Simulation summary

intermetallic PdSn in #194; r2SCAN; volume: 20 Å³/atom [measured: PdSn (Pnma): volume 18.74 Å³/atom (diffraction)]
RhPtAs (rhodium platinum arsenide) in #62; r2SCAN; volume: 16 Å³/atom
CuRhTeSe3 in #7; r2SCAN; volume: 20 Å³/atom
LiVRe2O6 (lithium vanadium rhenium oxide) in #146; r2SCAN+U; volume: 10 Å³/atom
Ba2Mn2BiAs3 (barium manganese bismuth arsenide) in #44; r2SCAN; volume: 27 Å³/atom
Tl3Be2Br11 (thallium beryllium bromide) in #155; r2SCAN+rVV10; volume: 29 Å³/atom
Ni3Sn-type LaAl3 in P63/mmc; PBE; volume: 22 Å³/atom
NaCr(SO4)2 in C2/m; r2SCAN+U; volume: 12 Å³/atom
GdNi2B2 (gadolinium nickel boride) in #15; r2SCAN; volume: 12 Å³/atom
TlSrI3 (thallium strontium iodide) in #62; r2SCAN+rVV10; volume: 40 Å³/atom
RbSiH3 in #11; r2SCAN; volume: 18 Å³/atom
AcBr3 (actinium bromide) in #194; r2SCAN+D4; volume: 41 Å³/atom [measured: AcBr3 (P63/m): volume 33.06 Å³/atom (diffraction)]